monoclinic HfO2 in P2_1/c was studied in HSE06@PBE, where its calculated E_g (direct) equals 5.910 eV. Measurements on it find a smallest direct gap of 5.61 eV (monoclinic, powder, 300 K, diffuse reflectance).
Within HSE06@PBE, a freestanding sheet of BN in P-6m2 (3L) is found to have a calculated E_g (direct) of 5.926 eV. In experiments on BN (hexagonal layered, P63/mmc), the smallest direct gap is 6.36 eV (film, 300 K, photocurrent excitation spectroscopy).
LiOH in P4/nmm was studied in HSE06@PBE, where its calculated E_g (direct) equals 5.964 eV.